First-principles data

Formula  Space group  Functional  Mean atomic volume [A^3/atom]  measured
Sc5Sn3  P6_3/mcm, No. 193  HSE06 hybrid DFT  23.3  volume 22.85 Å³/atom (diffraction)